When barium palladium germanide (BaPdGe3) (I4mm, #107) (at 1 GPa) is calculated with HSE06 hybrid DFT, the V/N is 21 Å^3/atom.
When Sc6Co3IrSn2 (I4mm) is calculated with r2SCAN meta-GGA (remark: doubtful: it relaxed to a cell whose proportions differ from the given one's by over 8%), the V/N is 18 Å^3/atom.
When scandium indium aluminum nitride (Sc2In3AlN6) (Cmmm, #65) is calculated with PET-OMAD-S (machine-learned potential), the V/N is 11 Å^3/atom.
When the Ca-Mg-Pd compound Ca2MgPd2 (C2/m, #12) is calculated with PET-OMAD-S (machine-learned potential), the V/N is 22 Å^3/atom.
When the Ti-Mo-Ru compound TiMo2Ru (F-43m, #216) (at 9 GPa) is calculated with r2SCAN meta-GGA, the V/N is 15 Å^3/atom.
When mercury telluride (HgTe) (P6_3/mmc, #194) is calculated with DFT (PBEsol), the V/N is 28 Å^3/atom. Measurements on HgTe (F-43m) find a volume of 33.70 Å³/atom (diffraction).
We ran HSE06 hybrid DFT on CsSnCl3 (I4/mcm) and found that its V/N is 35 Å^3/atom. Experimentally, CsSnCl3 (Pm-3m) has a volume of 33.35 Å³/atom (diffraction).
We ran rVV10 on C3 Pb1 Si1 (R-3m, #166) and found that its V/N is 16 Å^3/atom.
When Hf2 P2 Se1 (P-3m1, #164) is calculated with DFT (PBEsol), the V/N is 20 Å^3/atom.
We ran HISS+SOC on Ag2In2TeSe3 (C2) and found that its V/N is 29 Å^3/atom.
We ran r²SCAN+rVV10 on gallium indium nitride (GaIn4N5) (I-4m2, #119) and found that its V/N is 15 Å^3/atom.
We ran DFT (PBEsol) on calcium peroxide (CaO2) (C2/c, #15) (-1.5% biaxial strain in the (001) plane) and found that its V/N is 12 Å^3/atom.
When molybdenum aluminum boride (MoAlB4) (P6/mmm, #191) (-0.8% uniaxial strain along [1-100]) is calculated with r2SCAN meta-GGA, the V/N is 9 Å^3/atom.
When HfNiCuIn (F-43m) (-3% biaxial strain in the (001) plane) is calculated with HISS+SOC, the V/N is 15 Å^3/atom.
We ran r2SCAN meta-GGA on molybdenum tungsten carbide (MoWC2) (P-1, #2) and found that its V/N is 11 Å^3/atom.
When Ge4 Pb3 Sn5 (Cm, #8) is calculated with N12, the V/N is 33 Å^3/atom.
When calcium hexafluorozirconate (CaZrF6) (C2/m, #12) is calculated with PET-MAD-S 1.6 (machine-learned potential), the V/N is 19 Å^3/atom.
We ran r2SCAN meta-GGA on ZnIn (P63/mmc) and found that its V/N is 21 Å^3/atom.
We ran PET-OMAD-S (machine-learned potential) on ZnPbSn2P3Sb (P1) (+0.5% biaxial strain in the (100) plane) and found that its V/N is 27 Å^3/atom.
We ran AM05 on Sn2Ge4SiC (Fmm2) (+1.6% uniaxial strain along [001]) and found that its V/N is 22 Å^3/atom.
We ran DFT (PBEsol) on calcium carbonate (CaCO3) (Imm2, #44) and found that its V/N is 12 Å^3/atom. In the lab, CaCO3 (R-3c) shows a volume of 12.27 Å³/atom (diffraction).
We ran DFT (PBEsol) on H1 S1 Y1 (P-6m2, #187) (-1.6% biaxial strain in the (11-20) plane) and found that its V/N is 14 Å^3/atom.
We ran SCAN on K1 Li1 O4 S1 (I-4, #82) and found that its V/N is 15 Å^3/atom. Measurements on K1 Li1 O4 S1 (P63) find a volume of 14.12 Å³/atom (diffraction).
When the W-Al compound WAl5 (R32, #155) is calculated with MACE-MPA-0 (machine-learned potential), the V/N is 15 Å^3/atom.
When MgBePb2P2As2 (P1) is calculated with SevenNet-0 (machine-learned potential), the V/N is 26 Å^3/atom.
We ran r²SCAN0+SOC on NaIH6 (R-3m) and found that its V/N is 19 Å^3/atom.
When the Zr-Cu-Au-Al compound Zr3CuAu5Al3 (Imm2, #44) is calculated with r2SCAN meta-GGA, the V/N is 17 Å^3/atom.
When the Mg-Zr-Au-Pd compound MgZrAuPd (F-43m, #216) is calculated with PET-OMat-S (machine-learned potential), the V/N is 18 Å^3/atom.
We ran r2SCAN meta-GGA on barium beryllium arsenide (BaBe2As2) (I4/mmm, #139) and found that its V/N is 20 Å^3/atom.
When LiK2Rb2F5 (C2/m) is calculated with DFT (PBEsol), the V/N is 18 Å^3/atom.
When the Pt-Sn compound Pt5Sn (P-1, #2) is calculated with vdW-DF3-opt2, the V/N is 16 Å^3/atom.
When Ga2NAs (P3m1) (-1% biaxial strain in the (0001) plane) is calculated with DFT (PBEsol), the V/N is 16 Å^3/atom.